DFT results

SrMgPt2Al [I-4m2] was studied in DFT-PBEsol (remark: without LO-TO splitting), where its highest optical phonon frequency at Γ equals 313 cm^-1.
Zr3PtS4Se2Te2 [P1] was studied in PET-OMat-S+D3(BJ) (machine-learned potential) (remark: without LO-TO splitting), where its highest optical phonon frequency at Γ equals 328 cm^-1.
Within DFT-PBEsol, MoNi2Al3 [P4/mmm] (remark: without LO-TO splitting) is found to have a highest optical phonon frequency at Γ of 353 cm^-1.
Cs2SnHgBr6 [R-3] was studied in vdW-DF (remark: without LO-TO splitting), where its highest optical phonon frequency at Γ equals 160 cm^-1.
NbAu2 [P6/mmm] (at 8 GPa) was studied in DFT-HSE06 (remark: without LO-TO splitting), where its highest optical phonon frequency at Γ equals 185 cm^-1.
diamond-cubic Ge [Fd-3m] was studied in DFT-PBEsol (remark: without LO-TO splitting), where its highest optical phonon frequency at Γ equals 285 cm^-1. In the lab, it shows a highest zone-centre phonon of 300 cm⁻¹ (at room temperature, by Raman spectroscopy, on intrinsic Ge).
YRh3B2 [P6/mmm] was studied in DFT-PBEsol (remark: without LO-TO splitting), where its highest optical phonon frequency at Γ equals 609 cm^-1.
Within PET-OMAD-S (machine-learned potential), VW4 [R-3m] (remark: without LO-TO splitting) is found to have a highest optical phonon frequency at Γ of 267 cm^-1.
Within DFT-PBEsol, Co2P2O7 [C2/m] (remark: without LO-TO splitting) is found to have a highest optical phonon frequency at Γ of 1132 cm^-1.
Within DFT-HSE06, Cu2SiS3 [Cmc2_1] (remark: without LO-TO splitting) is found to have a highest optical phonon frequency at Γ of 573 cm^-1.
Within DFT-r2SCAN, HfRuIrSi2 [I-4m2] (remark: without LO-TO splitting) is found to have a highest optical phonon frequency at Γ of 557 cm^-1.
Na2ThSnS4 [P2/m] was studied in DFT-PBEsol (remark: without LO-TO splitting), where its highest optical phonon frequency at Γ equals 288 cm^-1.
Within optB88-vdW, 3R-NbS2 [R3m] (+0.75% shear strain between [11-20] and [1-100]) (remark: without LO-TO splitting) is found to have a highest optical phonon frequency at Γ of 376 cm^-1. In the lab, unstrained NbS2 (3-layer polytype, R3m) shows a highest zone-centre phonon of 450 cm⁻¹ (Raman spectroscopy).
Na2AuPO4 [I-42m] (on the lattice of Na2AgPO4) was studied in DFT-PBEsol (remark: without LO-TO splitting), where its highest optical phonon frequency at Γ equals 965 cm^-1.
BaClBr [R-3m] was studied in DFT-r2SCAN (remark: without LO-TO splitting), where its highest optical phonon frequency at Γ equals 157 cm^-1.
Ba2Zn4AlGaPb2 [Amm2] was studied in DFT-r2SCAN (remark: without LO-TO splitting), where its highest optical phonon frequency at Γ equals 241 cm^-1.
Within HISS, Hf2V3Mn [R-3m] (remark: without LO-TO splitting) is found to have a highest optical phonon frequency at Γ of 304 cm^-1.
Within DFT-r2SCAN, Rb2KInBr4 [P2/m] (-1% uniaxial strain along [001]) (remark: without LO-TO splitting) is found to have a highest optical phonon frequency at Γ of 119 cm^-1.
Within DFT-HSE06, PtPd2Cu [P4/mmm] (remark: without LO-TO splitting) is found to have a highest optical phonon frequency at Γ of 226 cm^-1.
Within PET-MAD-S 1.6 (machine-learned potential), InGaAl2Sb4 [P-4m2] (remark: without LO-TO splitting) is found to have a highest optical phonon frequency at Γ of 322 cm^-1.
Within MACE-MPA-0 (machine-learned potential), Na2AuCuTe2 [P-6m2] (remark: without LO-TO splitting) is found to have a highest optical phonon frequency at Γ of 172 cm^-1.
Within r2SCAN+D4, Ba2Lu2O5 [P4/mmm] (remark: without LO-TO splitting) is found to have a highest optical phonon frequency at Γ of 729 cm^-1.
Within DFT-HSE06, YTaAs [I4/mmm] (+2.25% biaxial strain in the (001) plane, other dimensions held) (remark: without LO-TO splitting) is found to have a highest optical phonon frequency at Γ of 206 cm^-1.
Within PET-OMat-S (machine-learned potential), Al2NP [R3m] (remark: without LO-TO splitting) is found to have a highest optical phonon frequency at Γ of 631 cm^-1.
Cr8Al3B [P422] was studied in DFT-PBEsol (remark: without LO-TO splitting), where its highest optical phonon frequency at Γ equals 645 cm^-1.
Within WC, Ga2AlPSb2 [Imm2] (remark: without LO-TO splitting) is found to have a highest optical phonon frequency at Γ of 389 cm^-1.
Within DFT-r2SCAN, Ba2HFI2 [P-4m2] (+0.8% uniaxial strain along [110]) (remark: without LO-TO splitting) is found to have a highest optical phonon frequency at Γ of 774 cm^-1.
HfNb2C2 [Immm] was studied in PET-MAD-S 1.6 (machine-learned potential) (remark: without LO-TO splitting), where its highest optical phonon frequency at Γ equals 634 cm^-1.
LiNbO3-type LiTaO3 was studied in PET-OMat-S (machine-learned potential) (remark: without LO-TO splitting), where its highest optical phonon frequency at Γ equals 887 cm^-1.
Within PET-MAD-S 1.6 (machine-learned potential), SrMgAl4 [P6/mmm] (remark: without LO-TO splitting) is found to have a highest optical phonon frequency at Γ of 318 cm^-1.
Within DFT-PBEsol, Ni3Ga [I4/mmm] (remark: without LO-TO splitting) is found to have a highest optical phonon frequency at Γ of 285 cm^-1.
Within DFT-r2SCAN, Ta2TiCo9 [P-3m1] (+1.5% biaxial strain in the (0001) plane) (remark: without LO-TO splitting) is found to have a highest optical phonon frequency at Γ of 290 cm^-1.